{"formula": "CeNiAs", "sg": "P6₃/mmc, no. 194", "xc": "PBEsol+SOC", "density of states within about 0.2 eV of the Fermi level [states/eV per atom]": 2.300, "largest spin moment on one atom [μB]": 0.553, "largest orbital moment on one atom, in size [μB]": 0.353}
{"formula": "2H-SiC", "case": "-1.5% [0001] uniaxial strain", "xc": "PBEsol", "remark": "without LO-TO splitting", "highest zone-center phonon frequency [cm⁻¹]": 851, "measured": "unstrained SiC (3-layer polytype, F-43m): highest zone-centre phonon = 795 cm⁻¹ (Raman)"}
{"formula": "SrIrCd2", "sg": "Cm", "xc": "HSE06", "density of states within about 0.4 eV of the Fermi level [states/eV per atom]": 0.427}
{"formula": "CsSiO₆I", "sg": "P312, no. 149", "xc": "HSE06", "volume [Å³ per atom]": 15.9}
{"formula": "Au₃SF₂", "sg": "Immm, no. 71", "case": "+2.4% [100] uniaxial strain", "xc": "r²SCAN+D3(BJ)", "lowest optical phonon at the zone centre (negative if imaginary) [cm⁻¹]": -97.03}
{"formula": "Hf2SnSb3", "sg": "P-4m2", "xc": "PBEsol", "resistivity times mean free path, ρλ (in the basal plane) [10⁻¹⁶ Ω m²]": 19.65, "resistivity times mean free path, ρλ (along c) [10⁻¹⁶ Ω m²]": 46.69, "Poisson's ratio (Hill average)": 0.276, "longitudinal speed of sound in a polycrystal [km/s]": 4.056, "transverse speed of sound in a polycrystal [km/s]": 2.258, "elastic Debye temperature [K]": 262.6}
{"formula": "HfMoGe", "sg": "Pnma, no. 62", "case": "+4.5% equibiaxial strain in (100), other strain components zero", "xc": "r²SCAN+SOC", "calculated band gap [eV]": 0.00}
{"formula": "PtRhIn₂", "sg": "P4/mmm, no. 123", "xc": "LDA", "volume [Å³ per atom]": 16.6}